First-principles data

trigonal As2 Be2 Mg1(11-20) surface (space group P-3m1), t<sub>film</sub> = 7.5 Å by LAK => E<sub>vac</sub> − E<sub>VBM</sub> 5.00 eV
HfO2 (space group P42/nmc), (100) surface, 8.9 Å film by GGA-PBEsol => E<sub>vac</sub> − E<sub>VBM</sub> 5.12 eV
monoclinic Mg4 O5 Zn1(100) surface (space group C2/m), t<sub>film</sub> = 12.9 Å by GGA-PBEsol => E<sub>vac</sub> − E<sub>VBM</sub> 4.32 eV
rhombohedral S1 Se1 Zn2(11-20) surface (space group R3m), t<sub>film</sub> = 3.9 Å by LDA => E<sub>vac</sub> − E<sub>VBM</sub> 6.14 eV
rhombohedral Ge2 S1 Te1(11-20) surface (space group R3m), t<sub>film</sub> = 10.0 Å by GGA-PBEsol => E<sub>vac</sub> − E<sub>VBM</sub> 4.71 eV
Li2GaAlO4 (space group C2/m), (010) surface, 5.8 Å film by LDA => E<sub>vac</sub> − E<sub>VBM</sub> 6.61 eV
Mg2Pt3O8 (space group R-3m), (0001) surface, 14.5 Å film by GGA-PBE => E<sub>vac</sub> − E<sub>VBM</sub> 6.65 eV
LaLuO3 (space group P3m1), (11-20) surface, 5.6 Å film by GGA-PBE => E<sub>vac</sub> − E<sub>VBM</sub> 4.13 eV
monoclinic Al5 Ga1 Sb6(010) surface (space group Cm), t<sub>film</sub> = 19.8 Å by vdW-DF2 => E<sub>vac</sub> − E<sub>VBM</sub> 4.78 eV
chalcostibite CuSbS<sub>2</sub>(100) surface, t<sub>film</sub> = 6.0 Å by HSE (remark: doubtful: the step to a band edge, which was taken from another method's bands, may not hold here) => E<sub>vac</sub> − E<sub>VBM</sub> 5.60 eV; vs lab value: CuSbS2 (Pnma): ionisation energy = 4.98 eV (surface cleaned in vacuo, no thermal treatment, Sb- and S-rich surface, XPS)
monoclinic Bi1 Cd1 Cl1 O2 (space group P2<sub>1</sub>/m), 2D form, layer count 2 by HSE06@PBE => E<sub>vac</sub> − E<sub>VBM</sub> 7.93 eV
3R-WS<sub>2</sub> (space group R3m), 2D form, layer count 3 by HSE06@PBE (remark: doubtful) => E<sub>vac</sub> − E<sub>VBM</sub> 5.20 eV; vs lab value: WS2 (R3m): ionisation energy = 5.74 eV (film, 1 layer)